Simulation summary

r²SCAN run on cubic SrTiO₃, at 4.5 GPa finished: mean atomic volume = 11.7 Å³/atom; vs experiment: SrTiO3 (Pm-3m) at ambient pressure: volume = 11.85 Å³/atom (diffraction)
PW91 run on ordered ScIn₀.₅Ga₀.₅S₃ (P-3m1) (remark: doubtful: it includes the strain energy of another functional's geometry) finished: formation enthalpy = -1.08 eV atom⁻¹
vdW-DF-cx run on MnTiO₂Br₂ (Pmm2), on the lattice of MnZrO2Br2 finished: net spin moment = 0.00 μB per atom
GGA-PBE run on γ′-NbCo₃, -3% biaxial strain in the (001) plane finished: mean atomic volume = 11.6 Å³/atom
GGA-PBEsol run on Mn2FeNi3 (Pmmm), +4.5% shear strain between [010] and [100] finished: net spin moment = 1.90 μB per atom
r²SCAN run on Pb2TeS (Cm) finished: mass density = 7.486 g/cm3, average nearest-neighbor distance = 2.895 Å, lattice constant a = 6.427 Å, unit-cell parameter b = 18.74 Å, c-axis lattice parameter = 6.344 Å, β (conventional cell) = 90.28 degrees
TASK run on vacancy-ordered double perovskite Cs₂PtCl₆ finished: calculated VBM–CBM gap = 2.59 eV; vs experiment: optical gap = 2.16 eV (powder)
GGA-PBEsol run on PtNiSi (Pm) finished: mass density = 12.25 g/cm3, average nearest-neighbor distance = 2.311 Å, lattice constant a = 6.070 Å, unit-cell parameter b = 3.482 Å, c-axis lattice parameter = 6.134 Å, β (conventional cell) = 117.8 degrees
DFT-LDA run on ThPt₃ (Pm-3m) finished: bulk elastic modulus = 214 GPa
GGA-PBEsol run on AuAlGa (F-43m) finished: electronic density of states near the Fermi level (within about 0.2 eV) = 0.292 states/eV per atom, mean Fermi velocity ⟨vF⟩ = 11.53 10⁵ m/s, Voigt–Reuss–Hill shear modulus = 28.46 GPa, aggregate Young's modulus Y (VRH) = 78.32 GPa, c11 = 128.4 GPa, c12 = 93.60 GPa
GGA-PBEsol run on GaB₂N₂P (P3m1), at 4 GPa finished: ΔV/V = -1.831 %
DFT-LDA run on ZrCl₃ (P6₃/mcm), -0.75% uniaxial strain along [1-100] finished: mean atomic volume = 23.7 Å³/atom; vs experiment: unstrained ZrCl3 (C2/m): volume = 40.84 Å³/atom (diffraction)
WC run on WSe3 (Pm-3m) finished: formation enthalpy = 0.24 eV atom⁻¹
TPSS run on ordered AlAs₀.₅Sb₀.₅ (R3m), +1% biaxial strain in the (11-20) plane finished: mean atomic volume = 26.9 Å³/atom
GGA-PBEsol run on ordered Ba₀.₅Sr₀.₅ZrO₃ (Amm2), -0.5% biaxial strain in the (001) plane finished: strain energy per atom = 0.806 meV per atom, average in-plane stress (σxx + σyy)/2 (tensile > 0) = -1.561 GPa
PET-MAD-S 1.6 (machine-learned potential) run on YSc₂Ga₂N₅ (I4mm) finished: mean atomic volume = 11.6 Å³/atom
HSE run on ordered MoSe₀.₅Te₁.₅, sheet, -0.5% uniaxial strain in its plane, at right angles to a shortest lattice vector (remark: doubtful) finished: electron affinity (EA) = 3.38 eV
GGA-PBEsol run on WSe₂, sheet, +3% uniaxial strain in its plane, at right angles to a shortest lattice vector finished: lattice constant a = 3.227 Å, unit-cell parameter b = 6.053 Å, average nearest-neighbor distance = 2.536 Å, thickness between the outermost atoms = 3.744 Å, shortest W–X distance (X in the first shell) = 2.501 Å, longest W–neighbour distance in the first coordination sphere = 2.803 Å
GGA-PBEsol run on MgZnO2 (C2/m) finished: mean atomic volume = 9.5 Å³/atom
PET-MAD-S 1.6 (machine-learned potential) run on Ag₂CuAl₂ (Immm), +1% biaxial strain in the (001) plane, other dimensions held finished: strain energy per atom = 1.810 meV per atom, average in-plane stress (σxx + σyy)/2 (tensile > 0) = 1.867 GPa
GGA-PBE run on dolomite-type SrB₂SnO₆ (R-3) finished: effective mass of electrons = 0.66 m0
rev-vdW-DF2 run on ordered W₀.₂₅Mo₀.₇₅Se₀.₅Te₁.₅ (P-6m2) finished: formation enthalpy = -0.29 eV atom⁻¹
rigid-ion Morse (force field) run on cubic perovskite CaTiO₃, +2% biaxial strain in the (001) plane finished: mean atomic volume = 11.7 Å³/atom; vs experiment: unstrained CaTiO3 (Pnma): volume = 11.18 Å³/atom (diffraction)
MS2 run on Cs₂SnBr₃I₃ (Fmm2), +4.5% shear strain between [001] and [010] finished: effective mass of electrons = 0.29 m0
PET-OMat-S (machine-learned potential) run on LiSbTe2 (Fd-3m) finished: Voigt–Reuss–Hill shear modulus = 17.82 GPa, aggregate Young's modulus Y (VRH) = 45.41 GPa, highest zone-center phonon frequency of the computed cell = 207.3 cm⁻¹, total-energy difference E − E(ordered R-3m) = 0.194 meV per atom, Poisson's ratio (Voigt–Reuss–Hill average) = 0.274, speed of sound (longitudinal, polycrystalline) = 3.216 km/s
GGA-PBE run on ordered PbZr₀.₅Ti₀.₅O₃ (Amm2), +1% uniaxial strain along [010] finished: mean atomic volume = 14.3 Å³/atom
DFT-LDA run on CsCl-type InTe (remark: doubtful: it includes the strain energy of another functional's geometry) finished: E − E_rocksalt = 211.5 meV per atom
rigid-ion Morse (force field) run on ordered Sn₀.₂₅Ge₀.₂₅Si₀.₅O₂ (Cmmm), at 15 GPa finished: mean atomic volume = 9.0 Å³/atom
GGA-PBE run on GeSi₂O₆ (C222) (remark: doubtful) finished: directionally averaged hole effective mass (harmonic mean) = 3.138 m0
AM05 run on Ge3Si3C2 (Pmm2) finished: electronic density of states near the Fermi level (within about 0.4 eV) = 0.168 states/eV per atom
GGA-PBEsol run on CuBr (Pa-3), at 4 GPa finished: mean atomic volume = 18.4 Å³/atom; vs experiment: CuBr (F-43m) at ambient pressure: volume = 23.03 Å³/atom (diffraction)
PBE+D3(BJ) run on TaWS₄ (P-6m2) finished: lattice constant a = 3.228 Å, c-axis lattice parameter = 12.03 Å, mass density = 7.543 g/cm3, average nearest-neighbor distance = 2.436 Å, shortest Ta–X distance (X in the first shell) = 2.450 Å, longest Ta–neighbour distance in the first coordination sphere = 2.450 Å